| Crystal | Space group | System | measured | Theory | Remark | Result |
|---|---|---|---|---|---|---|
| Ta₂Mo₂O₁₁ | R3̄m | - | - | PET-OMat-S+D3(BJ) (machine-learned potential) | - | volume 15.7 Å³/atom |
| In7As6Sb | I-4m2 | neutral Cu interstitial, 28-atom cell | - | r2SCAN | - | largest shift of a host atom 0.164 Å |
| YAl₃Ga₂N₆ | Pmm2 | - | - | PBE | doubtful | hole mass (harmonic mean over directions) 0.630 m_e |
| Mo₃Co₂Si₃ | Cmcm | - | - | PBE | - | density 7.748 g/cm³; mean distance to the nearest neighbour 2.333 Å; lattice constant a 3.626 Å; lattice constant b 9.601 Å; lattice constant c 12.06 Å; mean distance from Mo to its 15 nearest neighbours 2.860 Å |
| MoIr₃ | Pm3̄m | - | - | PBEsol | - | density of states within about 0.2 eV of the Fermi level 0.779 states/eV per atom; mean Fermi velocity 4.679 10⁵ m/s |
| ScBi2SbTe6 | Cm | sheet, 2 layers | - | PBE+D3(BJ) | doubtful | ionization energy 4.51 eV |
| BaHfSbBi | R3m | neutral V_Sb defect, 28-site supercell | - | PBE | - | mean outward shift of the defect site's first shell of neighbours 0.382 Å; largest shift of a host atom 0.389 Å |
| ZrSn₂Se₅S | - | 2D slab | - | PBEsol | - | ionization energy 5.90 eV |
| (112̄0) BiSb₃ surface | R3m | thickness t = 8.8 Å | - | PBE+D3 | doubtful: it includes the strain energy of another functional's geometry | surface energy 0.54 J/m2 |
| (100) SrCaH₄ surface | Pmn2₁ | thickness t = 5.6 Å | - | PBE0@PBE | - | ionization energy 5.44 eV |
| (110) CoNiB surface | Fmmm | thickness t = 3.6 Å | - | PBEsol | - | density of states within about 0.2 eV of the Fermi level 1.091 states/eV per atom; spin polarisation near the Fermi level -56.39 %; largest spin moment on one atom 1.180 μB |
| (101̄0) CoPd surface | P3̄m1 | thickness t = 6.8 Å | - | vdW-DF2 | doubtful: it includes the strain energy of another functional's geometry | surface energy 1.11 J/m2 |
| WMoS₃Se | P3m1 | neutral V_Se defect, vs. pure elements, 24 atoms/cell | - | PET-OMAD-S+D3(BJ) (machine-learned potential) | - | formation energy 2.93 eV |
| Li2SiO3 | Cmc21 | neutral Li vacancy, 48-atom cell, from the pure elements | - | LDA | - | formation energy 5.71 eV |
| InGa₃Al₂P₂As₄ | Pm | - | - | PET-MAD-S 1.6 (machine-learned potential) | - | formation energy -0.51 eV/atom |
| (100) CuSe₂ surface | Pnnm | thickness t = 12.4 Å | - | PBE | doubtful: it includes the strain energy of another functional's geometry | surface energy 0.32 J/m2 |
| Y₂ScIn₃N₆ | C2 | C_N defect (site 3 of 3), x_C = 16.7% | - | r2SCAN | - | net spin moment of the cell 1 μB; largest spin moment on one atom 0.363 μB |
| Al₃GaN₄ | - | 2D slab | - | PBEsol | - | calculated band gap 2.87 eV |
| RuSi₂ | Fm3̄m | - | - | PBEsol | - | volume 14.9 Å³/atom |
| HfNbS₄ | P3̄m1 | Bi_S defect (next to 3 Nb), x_Bi = 25% | - | r2SCAN+rVV10 | - | density of states within about 0.4 eV of the Fermi level 0.393 states/eV per atom |
| InGa3N4 | P63mc | neutral Ga vacancy, 32-atom cell | - | PBE | - | mean outward shift of the defect site's first shell of neighbours 0.232 Å; largest shift of a host atom 0.288 Å |
| NbO₂ | Fddd | - | NbO2 (I41/a): volume = 11.68 Å³/atom (diffraction) | SevenNet-l3i5 (machine-learned potential) | - | volume 12.5 Å³/atom |
| (112̄0) hcp Re surface | P6₃/mmc | thickness t = 6.9 Å | work function = 5.08 eV (single crystal, (11-20) face, clean surface, field emission) | r2SCAN | - | work function 4.69 eV |
| Nb2CrFe | P4/mmm | (110) surface, 4.3 Å film | - | PBEsol | - | work function 4.41 eV |